[r2SCAN] LiLaSnAs in P4/nmm, no. 129: calculated band gap = 0.00 eV
[HSE06] ZrPdSn in F4̄3m, no. 216: calculated band gap = 0.66 eV
[HSE06] ZrSn2F8 in C2: calculated band gap = 5.52 eV
[r2SCAN] La3Ag3Sb4 in I-43d: calculated band gap = 0.68 eV
[HSE06] BiRhS in Pca21: calculated band gap = 0.84 eV
[r2SCAN] tellurite (tellurium dioxide): calculated band gap = 2.70 eV; vs experimental value: optical gap 3.7 eV (optical absorption)
[r2SCAN] Sc₂ON in P4/mmm, no. 123: calculated band gap = 0.00 eV
[HSE06] Ge₂S₃ in P3̄1m, no. 162: calculated band gap = 2.62 eV
[r2SCAN] BaSi2B2O8 in P-3: calculated band gap = 5.88 eV
[an optimally tuned hybrid] Li2AlO2F in P-3m1: calculated band gap = 10.80 eV
[HSE06] YInSb₂O₈ in P2/c, no. 13: calculated band gap = 3.63 eV
[evGW0] CsICl2 in R-3m: calculated band gap = 5.04 eV